Computed values

Task: estimate the AM05 result for Hf1 In4 Sc1 (F-43m).
Answer: volume 22.0 Å³ per atom

Task: estimate the PBEsol result for F1 H11 Y4 (Cm).
Answer: volume 9.5 Å³ per atom

Task: estimate the r2SCAN result for Ag1 Ni2 S4 (P2/m).
Answer: volume 17.1 Å³ per atom

Q: What does PBEsol give for ordered InAs0.875Sb0.125 (P-4m2) ((001) biaxial strain, ε = +1.2%)?
A: The volume is 29.2 Å³ per atom.

Q: What does r2SCAN give for SnSb3 (R-3m)?
A: The volume is 30.7 Å³ per atom.

Q: What does rev-vdW-DF2 give for Sb4 Te3 (R-3m) (+2.4% [0001] uniaxial strain)?
A: The volume is 32.6 Å³ per atom.
Measurements on unstrained Sb4 Te3 (R-3m) find a volume of 31.50 Å³/atom (293 K, diffraction).

Task: estimate the PBEsol result for C2 O1 Zr6 (P4_2/mnm).
Answer: volume 16.3 Å³ per atom

Q: What does r2SCAN give for S4 Sn3 Te4 Ti1 (C2) ((100) biaxial strain, ε = +0.75%)?
A: The volume is 28.2 Å³ per atom.

Task: estimate the PET-OMat-S (machine-learned potential) result for P4 Si1 Sn1 Zn2 (I-4).
Answer: volume 21.2 Å³ per atom

Task: estimate the HSE06 result for antifluorite potassium hexachlororhenate(IV) (+1.5% [001] uniaxial strain) (remark: not the ground state).
Answer: volume 27.9 Å³ per atom
In experiments on unstrained K2ReCl6 (Fm-3m), the volume is 26.64 Å³/atom (diffraction).

Q: What does PBEsol give for La3 Ni2 Sn7 (Cmmm)?
A: The volume is 24.0 Å³ per atom.

Task: estimate the r2SCAN result for Ge3 V5 (P6_3/mcm) ((0001) biaxial strain, ε = +1.5%) (remark: doubtful).
Answer: volume 14.5 Å³ per atom
In the lab, unstrained Ge3 V5 (P63/mcm) shows a volume of 14.23 Å³/atom (diffraction).